formula & symmetry & system & theory & remark & result & measured \\
\hline
InAuBr₄ & P3m1 & - & PBE+D3(BJ) & - & atomic volume 27.9 Å3/atom & - \\
Nb3Sb & Pm-3n & - & DFT-r2SCAN & without LO-TO splitting & maximum zone-center phonon frequency (no LO-TO splitting) 240 cm⁻¹ & highest zone-centre phonon 257 cm⁻¹ (single crystal, 283 K, Raman scattering) \\
Al₂YLaO₆ & R32 & -0.5% axial strain in the [0001] direction & DFT-PBE & - & theoretical lowest direct band-gap energy E_dir 4.628 eV & - \\
W₃NbS₄Se₄ & Pm & +1.5% axial strain in the [010] direction & r2SCAN+D3(BJ) & - & atomic volume 19.7 Å3/atom & - \\